rMS-RPBEl run on Mg₂PtRhCu₄ (I4/mmm) finished: calculated bandgap energy = 0.00 eV
r²SCAN run on wurtzite CdSe finished: calculated bandgap energy = 1.10 eV; vs lab value: band gap = 1.7 eV (hexagonal)
r²SCAN+rVV10 run on 2H-WSe₂, shear strain of +2.25% between the [1-100] and [11-20] directions finished: calculated bandgap energy = 1.12 eV; vs lab value: unstrained WSe2 (P63/mmc): band gap = 1.2 eV (indirect)
LDA run on ordered TiSi₀.₅Ge₁.₅ (Amm2), cell parameters taken from Mo₂SiGe₃ finished: calculated bandgap energy = 0.00 eV
HSE06+D3 run on GaBNAs (P-6m2) (remark: doubtful: two programs disagree under rev-vdW-DF2) finished: calculated bandgap energy = 0.58 eV
PBEsol run on Rb₃TlSi₂Se₆ (P1) finished: calculated bandgap energy = 2.04 eV
HSE06 run on Al4N3P (P-43m), at 12 GPa finished: calculated bandgap energy = 0.47 eV
HSE06 run on ordered Mg₀.₅Cd₀.₂₅Hg₀.₂₅Te (I-4) finished: calculated bandgap energy = 1.93 eV
B1WC run on CdZrSeO₆ (P312), cell parameters taken from CdTiSeO₆ finished: calculated bandgap energy = 3.27 eV
r²SCAN run on Ca3Zn2P4 (C2/m) finished: calculated bandgap energy = 0.00 eV
revM06 run on Tl₂GeSeTe (P2₁/m) finished: calculated bandgap energy = 2.17 eV
HSE06 run on LiAcPH (P4/nmm) finished: calculated bandgap energy = 1.19 eV
r²SCAN run on In₂ZrF₆ (P-3m1), (0001) in-plane biaxial strain of -3.6%, no out-of-plane cell relaxation finished: calculated bandgap energy = 3.43 eV
LDA (VWN) run on Ba2SrCd2 (P-3m1) finished: calculated bandgap energy = 0.00 eV
HISS run on TaCuGe (P63/mmc), on the lattice of ZrCuGe finished: calculated bandgap energy = 0.00 eV
LDA run on MgHg₅Se₄Te₂ (P3m1), under biaxial strain of -1% in the (0001) plane finished: calculated bandgap energy = 0.00 eV
r²SCAN run on ferroelectric LiNbO3 (R3c), +3.6% shear strain between [0001] and [1-100] finished: calculated bandgap energy = 3.94 eV; vs lab value: unstrained LiNbO3 (R3c): band gap = 3.97 eV (optical absorption edge)
HISS+SOC run on Cu3Au-type Pt₃Cd, cell parameters taken from Pt₃In finished: calculated bandgap energy = 0.00 eV
r²SCAN-L run on Au₄H₄SeS₃ (Cm), under biaxial strain of -1.6% in the (100) plane finished: calculated bandgap energy = 1.69 eV
LDA run on Rb₃YI₆ (R-3) finished: calculated bandgap energy = 3.39 eV
HSE12 run on Al4P2AsSb (Amm2), -0.75% biaxial strain in the (001) plane finished: calculated bandgap energy = 1.17 eV
HSE06 run on CsAgCdO₂ (C2/m) finished: calculated bandgap energy = 1.24 eV
r²SCAN run on W₂Rh₂CuAl₃ (P4mm), cell parameters taken from W₂Ag₂CuAl₃ finished: calculated bandgap energy = 0.00 eV
LDA run on In₃Al₃PSb₅ (P3m1) finished: calculated bandgap energy = 0.00 eV
r²SCANh+SOC run on Mg₂Zn₅S₅Te₂ (R3m) finished: calculated bandgap energy = 1.03 eV
HSE06 run on Ba2SeH2 (P-3m1), at 8 GPa finished: calculated bandgap energy = 2.80 eV
HSE06 run on Sc₄Zr₂ZnGaC₂ (I4/mmm) finished: calculated bandgap energy = 0.00 eV
r²SCAN50 run on CaPb₂Br₅Cl (Cm) finished: calculated bandgap energy = 6.56 eV
sX-LDA run on Ga₂S₃ (Cmc2₁) finished: calculated bandgap energy = 2.29 eV; vs lab value: Ga2S3 (monoclinic, Cc): band gap = 3.05 eV (single crystal, 300 K, thermoreflectance)
DD-PBE0 run on InAl₂BN₄ (P-42m) finished: calculated bandgap energy = 3.40 eV
optPBE-vdW run on ZrTi₂NbGe₂ (P4mm) finished: calculated bandgap energy = 0.00 eV
LDA run on HfTi3Si2C6 (P3m1) finished: calculated bandgap energy = 0.65 eV